Calculated properties

[PBEsol] AgTlI2 [I4/mcm, No. 140]: cell volume per atom = 31.9 Å3/atom [experiment: volume = 33.30 Å³/atom (diffraction)]
[LAK] AlInGa2O6 [R3]: theoretical direct gap E_g,dir = 3.899 eV
[PBEsol] Mg2Ti3O8 [P63mc, No. 186]: a-axis length = 5.903 Å, lattice parameter c = 9.355 Å, density ρ = 3.767 g cm⁻³, mean distance to the closest neighbouring atom = 1.946 Å, shortest Mg–neighbor distance in the first coordination shell = 1.957 Å, longest Mg bond length in the first coordination shell = 2.107 Å
[PBE+D3(BJ)] TaWS4 [P-6m2], +0.8% uniaxial strain along [11-20]: lattice parameter c = 12.02 Å, density ρ = 7.507 g cm⁻³, mean distance to the closest neighbouring atom = 2.434 Å, shortest W–neighbor distance in the first coordination shell = 2.419 Å, longest W bond length in the first coordination shell = 2.427 Å, ⟨ε_⊥⟩ = -0.149 %
[PBE] TaS2 (tantalum disulphide), sheet (remark: without LO-TO splitting): ω_max(Γ) = 385 1/cm
[rev-vdW-DF2] SbBN2 [P-3m1, No. 164]: single-crystal elastic constant C13 = 4.96 GPa, single-crystal elastic constant C33 = 28.50 GPa, single-crystal elastic constant C44 = 2.49 GPa, Poisson's ratio (Hill) = 0.278
[PBE] Bi2CdS4 [I-42d, No. 122], under an applied pressure of 2 GPa: cell volume per atom = 25.8 Å3/atom
[r²SCAN] Rb2CaH4 [I4/mmm, No. 139], -3% biaxial strain parallel to (110), zero out-of-plane strain: m_e* = 0.77 mₑ
[r²SCAN] PbBi5 [P-62m, No. 189], under an applied pressure of 3 GPa (remark: doubtful): density of states within about 0.2 eV of the Fermi energy = 0.518 states/eV per atom
[optB88-vdW] BaSrF4 [R-3m, No. 166]: G_Hill = 30.33 GPa, Hill-averaged Young's modulus = 80.38 GPa, single-crystal elastic constant C11 = 115.6 GPa, single-crystal elastic constant C12 = 58.54 GPa, single-crystal elastic constant C13 = 55.98 GPa
[PET-OMat-S (machine-learned potential)] MnO (manganous oxide) [R-3m, No. 166], -1% (0001) biaxial strain (remark: doubtful): strain energy = 1.817 meV per atom, mean in-plane stress σ_∥ (positive = tensile) = -2.589 GPa
[PBEsol] MgCu2-type SrAl2: cell volume per atom = 22.9 Å3/atom
[r²SCAN] Li2Pt [P6/mmm]: cell volume per atom = 13.4 Å3/atom [experiment: volume = 13.46 Å³/atom (diffraction)]
[SevenNet-0+D3(BJ) (machine-learned potential)] ScIn2GaO6 [R-3, No. 148], R-3 ordered phase, 100% dissimilar pairs: ΔH_f = -2.20 eV per atom
[PBE] B20 cobalt monosilicide [P213, No. 198] (remark: without LO-TO splitting): ω_max(Γ) = 425 1/cm [experiment: highest zone-centre phonon = 420 cm⁻¹ (single crystal, infrared reflectivity)]
[GFN1-xTB (tight binding)] GaB3N4 [Imm2], at 3 GPa: m_e* = 0.67 mₑ